Q: What does PBEsol+U give for CdZn3Se3Te (space group P3m1) (+1.5% uniaxial strain along [11-20])?
A: The volume per atom is 25 Å³ per atom.

Task: estimate the OFR2 result for Cs5F2H3 (space group C2/m) (-1.2% biaxial strain in the (001) plane).
Answer: theoretical band gap Eg 3.0 eV

Q: What does MACE-MPA-0 (machine-learned potential) give for ordered Hf1.5Zr0.5MoN3 (space group P-6m2)?
A: The bulk elastic modulus is 255 GPa.

Q: What does r²SCAN give for cubic BAs (space group F-43m)?
A: The volume per atom is 14 Å³ per atom.
As measured, BAs (F-43m) has a volume of 13.63 Å³/atom (diffraction).